Calculated properties

Within r2SCAN, CsRb2SbO3 (space group P213) is found to have a volume of 24.5 Å³ per atom.

Zr2Pd (space group I4/mcm) was studied in PBEsol, where its volume equals 19.5 Å³ per atom. As measured, Zr2Pd (I4/mmm) has a volume of 19.87 Å³/atom (diffraction).

Within r2SCAN+rVV10, SiS2-type BeBr2 is found to have a volume of 26.2 Å³ per atom. Experimentally, BeBr2 (Ibam) has a volume of 26.77 Å³/atom (diffraction).

Within r2SCAN+rVV10, NbTaTe6 (space group Pm, No. 6) is found to have a highest plasma frequency of any direction of 4.96 eV and a mean plasma frequency within the layers of 3.84 eV.

LiP2 (space group C2/m, No. 12) was studied in r2SCAN, where its volume equals 19.0 Å³ per atom.

Within r2SCAN+rVV10, CuPt2Fe3 (space group Cmmm, No. 65) is found to have a largest atomic moment of 3.23 μB, a magnetisation of 1.49 T, a size of the spin polarisation at Fermi level of 55 % and a lead of parallel spins over the best other order of 79 meV per magnetic atom.

Pt4CuGaGe (space group P4/mmm) was studied in isotropic Eliashberg theory in PBEsol, where its superconducting temperature by isotropic Eliashberg theory equals 0.0 K.

Within HSE06, on the structure from r2SCAN+rVV10, of the electrons alone, at long wavelengths, ThSrN2 (space group R-3m, No. 166) is found to have a birefringence in HSE06 of 0.212 and a refractive index in HSE06 of 2.532.